Simulation summary

evGW@r2SCAN gives InScGaY₂N₅ (Cm, no. 8) a calculated direct gap Eg,dir of 3.009 eV.

DD-RSH-CAM gives KSc₂NbO₆ (R3, no. 146) (on the lattice of KLu2NbO6) a calculated direct gap Eg,dir of 6.528 eV.

DFT-r2SCAN gives LiZn₂ScSe₄ (I4̄2m, no. 121) (on the lattice of LiZn2GaSe4) a calculated direct gap Eg,dir of 2.724 eV.

r2SCAN50 gives HP1-SiS₂ (at 2 GPa) a calculated direct gap Eg,dir of 6.575 eV.

DFT-r2SCAN predicts that YAlO₃ (Imma, no. 74) has a calculated direct gap Eg,dir of 4.955 eV.

DFT-HSE06 predicts that Mg4HgS2Se3 (R3m) (+2.4% shear strain between [11-20] and [0001]) has a calculated direct gap Eg,dir of 1.689 eV, a strain energy per atom of 0.732 meV/atom and a shear stress component of 0.384 GPa.

HISS predicts that In₂Al₃AsSb₄ (R3m, no. 160) has a calculated direct gap Eg,dir of 0.741 eV and a hole effective mass (harmonic mean over directions) of 0.168 mₑ.

DFT-HSE06 predicts that BaB₂SiS₆ (P1, no. 1) has a calculated direct gap Eg,dir of 3.901 eV.

r2SCANh gives SiTe₂ (I4̄2d, no. 122) (+0.8% uniaxial strain along [001]) a calculated direct gap Eg,dir of 2.273 eV.

HSE12 predicts that 4H-ZnS (P63mc) (-1% uniaxial strain along [11-20]) has a calculated direct gap Eg,dir of 3.769 eV. In experiments on unstrained ZnS (4H, P63mc), the band gap is 3.85 eV.

evGW@r2SCAN predicts that ordered Sn₀.₂₅Si₀.₇₅ (P3m1, no. 156) (-3% uniaxial strain along [0001]) has a calculated direct gap Eg,dir of 0.643 eV.

DFT (LDA) gives InAl₂As₃ (Imm2, no. 44) (at 1 GPa) a calculated direct gap Eg,dir of 0.982 eV.

TM gives Ba₃SSe₂ (Immm, no. 71) a calculated direct gap Eg,dir of 2.171 eV.

PBEsol+D3(BJ) predicts that CsPbGaCl6 (P312) has a calculated direct gap Eg,dir of 3.337 eV.

DFT-HSE06 predicts that Ga3AlP2Sb2 (Cmm2) (+1.5% uniaxial strain along [001]) has a calculated direct gap Eg,dir of 0.928 eV, a strain energy per atom of 1.416 meV/atom and a uniaxial stress (+ tensile, − compressive) of 1.252 GPa.

DFT-r2SCAN predicts that delafossite AgGaO₂ (R3̄m, no. 166) (+4.5% shear strain between [1-100] and [11-20]) has a calculated direct gap Eg,dir of 2.222 eV. As measured, unstrained AgGaO2 (Pna21) has a band gap of 2.19 eV (powder).

MGGAC gives K₂Li₂PtO₄ (C2/m, no. 12) (-0.5% uniaxial strain along [001]) a calculated direct gap Eg,dir of 2.341 eV.

B1WC gives LuScCu2O2S2 (P4mm) a calculated direct gap Eg,dir of 2.504 eV.

DFT-PBEsol gives LuBi₂O₄Cl (P4/mmm, no. 123) a calculated direct gap Eg,dir of 1.480 eV.

DFT-r2SCAN gives ZnCN₂ (R3̄m, no. 166) (-2.4% biaxial strain in the (11-20) plane) a calculated direct gap Eg,dir of 3.723 eV.

DFT-HSE06 gives LiGePSe (R3m, no. 160) a calculated direct gap Eg,dir of 0.837 eV and a hole effective mass (harmonic mean over directions) of 0.461 mₑ.

HISS predicts that Cd₅HgS₄Se₂ (P3̄m1, no. 164) (remark: doubtful) has a calculated direct gap Eg,dir of 0.794 eV.

DFT-PBEsol predicts that Zr₂TaNbO₈F₂ (P2, no. 3) (+1.5% biaxial strain in the (001) plane) has a calculated direct gap Eg,dir of 3.220 eV.

rMS-RPBEl gives K2CdGeS4 (I-4) a calculated direct gap Eg,dir of 2.701 eV.